Simulation summary

MgSiO3 (P2_1/c, monoclinic), +3% equibiaxial strain in (100) / r2SCAN+D3(BJ) / volume: 10.8 Å³/atom; vs measured: unstrained MgSiO3 (Pbca): volume 10.42 Å³/atom (diffraction)
Y2Ni3AlGe4 (P-4m2, tetragonal) / PBEsol+DMFT / largest lasting moment of a d shell in the paramagnet: 0.038 μB / largest instantaneous moment of a d shell: 0.996 μB / mass enhancement of the quasiparticles: 1.129
ordered LaGe0.25Si0.75 (Pmm2, orthorhombic), +0.75% equibiaxial strain in (001) / PET-MAD-S 1.6 (machine-learned potential) / volume: 26.1 Å³/atom
In4Al2N3P3 (P3m1, trigonal) / r²SCAN / volume: 18.6 Å³/atom
WMo4Si3 (I4/mcm), +2.25% shear strain between [100] and [001] / LAK / reflectance at 589 nm: 50.85 % / refractive index at 589 nm: 3.405 / extinction coefficient at 589 nm: 2.883 / refractive index at 193 nm: 2.127 / extinction coefficient at 193 nm: 2.084
RbAuC2 (P4/mmm, tetragonal) / SOGGA11 (remark: doubtful: it relaxed to a cell whose proportions differ from the given one's by over 8%) / elastic constant C33: 273.6 GPa / elastic constant C44: 1.53 GPa / Poisson's ratio (Hill average): 0.289
N (Cmcm, orthorhombic), external pressure of 3 GPa / optB86b-vdW / volume: 15.0 Å³/atom
AgCuZnSiS4 (I-4, tetragonal) / PET-OMAD-S+D3(BJ) (machine-learned potential) (remark: without LO-TO splitting) / top optical phonon: 507 cm-1